First-principles data

compound  symmetry  system  theory  remark  result  measured
orthorhombic tin monosulfide  Pnma, orthorhombic  at 4.5 GPa  r2SCAN  -  shear modulus (VRH average) 30.13 GPa; aggregate Young's modulus Y (VRH) 76.35 GPa; VRH Poisson's ratio 0.267; longitudinal wave velocity of the polycrystalline aggregate 4.143 km s⁻¹; shear sound speed (polycrystalline) 2.335 km s⁻¹  SnS (Pnma) at ambient pressure: shear modulus 14.5 GPa (ultrasonic pulse echo), Young's modulus 39.6 GPa (ultrasonic pulse echo), Poisson's ratio 0.251 (polycrystal, 97% dense, ultrasonic longitudinal and transverse speeds), longitudinal speed of sound 3715 m/s (ultrasonic pulse echo), transverse speed of sound 1701 m/s, or 1.701 km/s (ultrasonic pulse echo)
Mg2EuAs2  P-3m1, trigonal  -  HSE06  without LO-TO splitting  maximum zone-center phonon frequency (no LO-TO splitting) 270 cm^-1  -
Cu2InGaW4O16  C2  -  LDA  doubtful: it includes the strain energy of another functional's geometry  E_f -2.12 eV per atom  -
MgCu2SiSeTe3  Cm  +2.25% biaxial strain in the (001) plane  PBEsol  without LO-TO splitting  maximum zone-center phonon frequency (no LO-TO splitting) 359 cm^-1  -
Cd3Hg2SeTe4  R3m, rhombohedral  biaxial ε∥ = -2.4%, (10-10) plane  HISS  -  calculated Eg 0.93 eV  -
Sr2ScBiO6  R-3, rhombohedral  -  r2SCAN  -  total (electronic + ionic) dielectric constant 33.5  -
Ta2GaAl  C2  -  PBEsol  -  electronic density of states near the Fermi level (within about 0.4 eV) 0.445 states/eV per atom; frequency of the highest optical mode at Γ in the computed cell 355.8 cm^-1  -
Lu3As2S  P-3m1, trigonal  lattice fixed to that of Sc3As2S  r2SCAN  -  calculated Eg 0.00 eV  -
ordered K1.5Na0.5S  P-4m2, tetragonal  -  MGGAC  -  reciprocal of the direction-averaged inverse hole effective mass 3.698 m0  -
Li5Pd  P-62m, hexagonal  -  PBEsol  -  lowest ω_opt(Γ) (< 0 if imaginary) 120.4 cm^-1  -
CoNi5  P4/mmm, tetragonal  +0.8% axial strain in the [110] direction  r2SCAN  without LO-TO splitting  maximum zone-center phonon frequency (no LO-TO splitting) 295 cm^-1  -
YIn2GaN4  Pm, monoclinic  -  PET-OMAD-S (machine-learned potential)  -  incompressibility 133 GPa  -
CaMgTl2Br6  R-3, rhombohedral  -  MACE-MPA-0 (machine-learned potential)  -  stiffness matrix element C44 9.67 GPa; frequency of the highest optical mode at Γ in the computed cell 200.7 cm^-1; VRH Poisson's ratio 0.308; longitudinal wave velocity of the polycrystalline aggregate 2.632 km s⁻¹; shear sound speed (polycrystalline) 1.385 km s⁻¹; Debye temperature from elastic constants 143.3 K  -
Ti3SSe5  P3m1  -  GFN1-xTB (tight binding)  doubtful: it relaxed to a cell whose proportions differ from the given one's by over 8%  electronic density of states near the Fermi level (within about 0.2 eV) 2.089 states/eV per atom  -
ZnCd3Te3S  Cm  -  PET-MAD-S 1.6 (machine-learned potential)  -  incompressibility 44 GPa  -
AgAuSn  I4mm, tetragonal  -  r2SCAN  -  average volume per atom 20.0 Å^3/atom  -
delta-TaNO  -  biaxial ε∥ = +0.75%, (001) plane  r2SCAN  -  lowest ω_opt(Γ) (< 0 if imaginary) 92.47 cm^-1; direction-averaged optical dielectric constant 6.726; mean long-wavelength refractive index 2.593  -
Y3NbN4  Cmmm, orthorhombic  -  r2SCAN  -  calculated Eg 0.00 eV  -
In3GaSe2S2  R3m, rhombohedral  -  r2SCAN+D3(BJ)  -  calculated Eg 1.11 eV  -
Zr2CO  Pmma  -  r2SCAN  -  ρ 6.956 g/cm3; nearest-neighbor distance averaged over all atoms 2.292 angstrom; unit cell dimension a 5.539 angstrom; unit-cell edge length b 3.255 angstrom; cell length c 5.573 angstrom; average distance from the O site to its 6 nearest neighbors 2.356 angstrom  -
AgInSnTe2Se2  P1, triclinic  -  SCAN+rVV10  -  calculated Eg 0.70 eV  -
ordered Rb2S0.5Se0.5  R-3m, rhombohedral  -  RS-DDH  -  calculated Eg 3.75 eV  -
MgZnNa2F6  Fm-3m, cubic  -  PBEsol  -  conduction-band effective mass 0.52 m0  -
Sb4S5  P2_1, monoclinic  -  rVV10  -  lowest ω_opt(Γ) (< 0 if imaginary) 25.31 cm^-1  -